| Crystal | Space group | experimental value | Theory | Volume [Å³/atom] |
|---|---|---|---|---|
| α-WO3 | P4/ncc, no. 130 | volume = 13.74 Å³/atom (diffraction) | PET-OMat-S (machine-learned potential) | 14 |